First-principles data

When Tl3SeF (space group Cmcm) is calculated with HSE06 hybrid DFT, the calculated band gap is 0.78 eV.

We ran r2SCAN meta-GGA on hexagonal Mn3Sc2Si (space group #194) and found that its energy of formation is -0.37 eV per atom.

We ran GGA-PBE on monoclinic MoK2O4 (space group #12) (without spin polarization) and found that its density is 2.95 g/cm³ and its cohesive energy is 5.08 eV/atom. Experiment gives MoK2O4 (monoclinic, C2/m) a density of 3.105 g/cm³ (X-ray powder diffraction).

When monoclinic TaLaSrO5 (space group #12) is calculated with r2SCAN+rVV10, the volume is 13.5 Å³ per atom.

When gamma-VH2 (space group #225) is calculated with r2SCAN meta-GGA, the net moment is 0.00 μB per atom.

When monoclinic BaHfB2O6 (space group #11) is calculated with GGA-PBE, the net moment is 0.00 μB per atom.

When CsRb4F5 (space group C2/m) (compare: mixture) is calculated with GGA-PBE, the volume in PBE is 27.13 Å³ per atom and the formation energy in PBE is -2.611 eV per atom.

When MoAuAl (space group P4122) is calculated with r2SCAN meta-GGA, the net moment is 0.00 μB per atom.

We ran r2SCAN+rVV10 on TlHgCl3 (space group Pnma) and found that its volume is 26.8 Å³ per atom.

We ran r2SCAN+rVV10 on CsFeO2 (space group C2/c) and found that its net moment is 0.00 μB per atom.

When Tb2O3 (space group C2/m) (gap: HSE06, wavelength: 589, thickness: 500) is calculated with PBE with independent particles and HSE06's gap, the electronic permittivity by independent particles is 4.06. As measured, Tb2O3 (cubic C-type, Ia-3) has an electronic permittivity of 4.5.

We ran r2SCAN+rVV10 on LiSbS2 (space group Cc) and found that its energy of formation is -0.76 eV per atom.

We ran GGA-PBE on CsNiI3 (space group P63/mmc) and found that its calculated least direct gap is 0.82 eV. Experimentally, it has an optical gap of 1.47 eV (powder, diffuse reflectance).

We ran r2SCAN meta-GGA on monoclinic AlLuGd2S6 (space group #14) and found that its volume is 21.2 Å³ per atom.

When orthorhombic IrEuGe (space group #62) is calculated with GGA-PBE, the largest atomic moment is 6.57 μB, the magnetisation is 0.00 T, the size of the spin polarisation at Fermi level is 0.0 % and the lead of parallel spins over the best other order is -1 meV per magnetic atom.

When LaTiOsO6 (space group Cmm2) is calculated with r2SCAN meta-GGA, the net moment is 0.00 μB per atom.

When YNi2B3 (space group I4/mmm) is calculated with r2SCAN meta-GGA, the bulk modulus is 176 GPa.

When rhombohedral CsClF2 (space group #166) is calculated with r2SCAN+rVV10, the shear modulus is 14 GPa and the Young's modulus is 35 GPa.

We ran DD-r2SCANH on orthorhombic Mg2SiO4 (space group #51) and found that its excess of the least direct gap over the band gap by DD-r2SCANH is 0.00 eV.

We ran HSE06 hybrid DFT on trigonal Pm2O3 (space group #164) (remark: 4f levels left out) and found that its calculated least direct gap is 5.80 eV.

When tetragonal SnZnMn (space group #129) is calculated with r2SCAN meta-GGA, the density is 7.21 g/cm³, the energy above competing phases is 34 meV/atom, the cohesive energy is 2.69 eV/atom and the states at Fermi level is 0.50 per eV per atom.

We ran r2SCAN meta-GGA on tetragonal AlGaK2Te4 (space group #82) and found that its volume is 36.3 Å³ per atom.

We ran a fit to the RPA's screening (on r2SCAN's bands) on trigonal BaNa2Se2 (space group #164) and found that its inverse range of the screening is 1.12 Å⁻¹.

We ran r2SCAN meta-GGA on monoclinic CoRb3S3 (space group #12) and found that its largest atomic moment is 2.57 μB, its magnetisation is 0.00 T and its lead of parallel spins over the best other order is -12 meV per magnetic atom.

When orthorhombic SnZnCs2 (space group #51) is calculated with r2SCAN meta-GGA, the volume is 54.2 Å³ per atom.

When orthorhombic Co2BaOS2 (space group #59) is calculated with r2SCAN meta-GGA, the net moment is 0.00 μB per atom.

When hexagonal RhNiHfSi (space group #186) is calculated with GGA-PBE, the shear modulus is 72.3 GPa and the Young's modulus is 192 GPa.

When CsAgCl2 (space group P4/nmm) is calculated with GGA-PBEsol, the calculated least direct gap is 2.50 eV.

We ran HSE06 hybrid DFT on CoCl2 (space group Cmce) and found that its calculated band gap is 4.16 eV. Measurements on CoCl2 (R-3m) find an optical gap of 3.35 eV (single crystal, charge-transfer absorption edge).

We ran r2SCAN meta-GGA on rhombohedral Zn17Sm2 (space group #166) (remark: 4f levels left out) and found that its calculated band gap is 0.00 eV.

When tetragonal ZnSr2N2 (space group #139) is calculated with r2SCAN meta-GGA, the density is 4.70 g/cm³, the energy above competing phases is -150 meV/atom and the cohesive energy is 3.65 eV/atom.

When tetragonal AlCuI4 (space group #112) is calculated with GGA-PBE, the net moment is 0.00 μB per atom.